Simulation summary

compound	space group	theory	result	experiment
Mn<sub>6</sub>AuAlC<sub>2</sub>	#123	PET-OMat-S (machine-learned potential)	second-order elastic constant C<sub>44</sub> 67.80 GPa	-
CsCl-type MnHg	-	MACE-MPA-0 (machine-learned potential)	V/N 18 Å3/atom	volume 18.21 Å³/atom (diffraction)